DFT results

When Y2AlSi2 (Immm) is measured, the volume is 20.17 Å³/atom (diffraction). At the LDA level, Y2AlSi2 (C2/m) shows a mean atomic volume of 19 Å³ per atom. At the r2SCAN-L level, SnCdMgS3 (#156) (+1% biaxial strain parallel to (11-20)) shows a mean atomic volume of 21 Å³ per atom. At the r2SCAN level, WSc5YO12 (#1) (+1% biaxial strain parallel to (001)) shows a static ε_r of 30. According to PET-OMAD-S (machine-learned potential), Cu4In3LaO8 (#166) has a mean atomic volume of 15 Å³ per atom. At the N12 level, Nb3TaC4 (#139) shows a heat of formation of -0.7 eV/atom. At the HSE06 level, Y2Sc2AlN5 (R-3m) (remark: without LO-TO splitting) shows an ω_max(Γ) of 689 cm-1. At the r2SCAN level, Rh3CuSc2Si4 (#21) shows a Cu–neighbour distance averaged over the 4 closest atoms of 2.361 angstrom. According to HSE06+D3, Mg2Al2S3Te2 (P-3m1) (at 3 GPa) has a min. optical phonon freq. at Γ (imag. as negative) of 37.46 cm-1. At the PET-MAD-S 1.6 (machine-learned potential) level, Zn2Pb2MgSe5 (#119) (remark: without LO-TO splitting) shows an ω_max(Γ) of 312 cm-1. According to HSE06, AgKF2 (#194) has a heat of formation of -1.9 eV/atom. At the PBEsol level, CuCdCa4O6 (#12) shows a heat of formation of -2.2 eV/atom. At the r2SCAN level, In2Pb2O5 (#123) (remark: doubtful: two programs disagree under PBEsol) shows a harmonic mean of the directional hole effective masses of 0.993 m_e. According to r2SCAN+rVV10, Zn3MgSeTe2S (#6) has an electron band mass of 0.15 m_e. At the PBEsol level, MnCuLaGe2 (#119) (remark: without LO-TO splitting) shows an ω_max(Γ) of 255 cm-1. At the PBEsol level, Bi3Sb2Te (#164) shows an electronic density of states near the Fermi level (within about 0.2 eV) of 0.590 states/eV per atom. Experimentally, MgTiO3 (geikielite, R-3) has a band gap of 3.7 eV. At the DSH level, magnesium titanate (#155) shows a calculated band gap of 4.4 eV.